Computed values

1. NbWSnS6, Se substituting for S (next to 2 Nb and 1 W) in a sheet, 1 in 30: DFT-LDA N(E) within ~0.4 eV of EF 0.368 states/eV per atom
2. M'-LuTaO4 (space group P2/c), Y substituting for Lu, 1 in 4: r2SCAN+rVV10 (remark: doubtful: it includes the strain energy of another functional's geometry) substitution energy E_sub -0.20 eV
3. Sr3SeTe2 (space group Immm), (001) surface, 13.8 Å film: AM05 electron affinity (EA) 2.27 eV
4. Hf3CoGa3 (space group C2/m), (001) face, 12.4 Å slab: r2SCAN+rVV10 electron work function 4.24 eV
5. CoNiZnGe (space group F-43m): r2SCAN meta-GGA lattice parameter a 5.743 Å
6. 3R-AgGaO2, bismuth-on-silver substitution, site fraction 1/13: HISS calculated E_LUMO − E_HOMO 1.215 eV, net μ_spin per cell 2 Bohr magnetons, maximum local spin moment 0.278 Bohr magnetons
7. Ti4Rh5Cu (space group P4/mmm), gold-on-copper substitution, site fraction 1/4: HSE06 hybrid DFT (remark: doubtful: it includes the strain energy of another functional's geometry) substitution energy E_sub 0.38 eV
8. RuCuGa2 (space group P4/mmm), (110) surface, 6.6 Å film: r2SCAN meta-GGA mean NN distance 2.570 Å, slab thickness between the outermost nuclei 4.585 Å, closest atom–atom distance 2.512 Å
9. wurtz-kesterite Li2ZnGeSe4, bromine-on-selenium substitution (site 3 of 4), site fraction 1/16: DFT (PBEsol) substitution energy E_sub 0.14 eV
10. Ba5Bi2O2 (space group C2/m), (001) face, 15.5 Å slab: r2SCAN+D3(BJ)-ATM surface energy per unit area 0.54 J/m^2
11. Sc2SbBi (space group R-3m), neutral vacancy on the scandium sublattice, 28-atom host supercell, chemical potentials taken from the elemental phases: r2SCAN meta-GGA defect formation energy 3.66 eV
12. ordered K0.4Li0.6I (space group C2/m), zinc-on-lithium substitution (4-fold site), site fraction 1/9: HSE06 hybrid DFT substitution energy E_sub 3.03 eV
13. Hf3RhCo2Al3 (space group P-62m), (10-10) face, 11.9 Å slab: MGGAC electron work function 4.19 eV
14. Co17Sb (space group P-6m2), widely separated impurity pair: DFT (PBEsol) N(E) within ~0.4 eV of EF 1.038 states/eV per atom, spin polarisation near the Fermi level -48.37 %, maximum local spin moment 1.674 Bohr magnetons, defect–defect interaction energy (negative if attractive) 0.207 eV
15. Li4BaAs2 (space group R-3m), tellurium-on-arsenic substitution, site fraction 1/14: HSE06 hybrid DFT calculated maximum bandgap in the neighbourhood of the Fermi energy 1.254 eV, calculated E_LUMO − E_HOMO 0.000 eV
16. Pu (space group Fddd), (010) face, 4.1 Å slab: r2SCAN meta-GGA mean NN distance 2.322 Å, slab thickness between the outermost nuclei 2.555 Å, closest atom–atom distance 2.322 Å
17. Ba2Cu2Cd2S5 (space group C2/m), (100) surface, 19.9 Å film: HISS+SOC calculated Eg 2.66 eV; vs expt.: bulk Ba2Cu2Cd2S5 (C2/m): band gap = 2.21 eV (UV-vis diffuse reflectance)
18. BaSrTa2Ir2 (space group P4mm): PET-MAD-S 1.6 (machine-learned potential) energy relative to the composition-weighted average of SrTaIr and BaTaIr in their P4/nmm forms 10.87 meV/atom
19. La2Cu3GaGe4 (space group P-4m2), lead-on-germanium substitution (site 1 of 3), site fraction 1/16: DFT (PBEsol) N(E) within ~0.4 eV of EF 0.271 states/eV per atom
20. TiSn3S3Se5 (space group Pm): r2SCAN-L me* 0.74 m₀
21. IrPTe (space group Pca21), (010) surface, 12.1 Å film: HSE06 hybrid DFT calculated Eg (direct) 1.335 eV
22. In7Ag (space group P-6m2): r2SCAN meta-GGA (remark: doubtful: the k-mesh, or the interpolation on it, may be too coarse) lattice parameter a 6.643 Å, unit cell dimension c 5.261 Å
23. BaAg3Te3 (space group R-3), selenium-on-tellurium substitution, site fraction 1/12: HSE06 hybrid DFT N(E) within ~0.4 eV of EF 0.517 states/eV per atom
24. Sc2RhGa8 (space group Cmmm): r2SCAN meta-GGA lattice parameter a 5.841 Å, lattice constant b 5.888 Å, unit cell dimension c 10.76 Å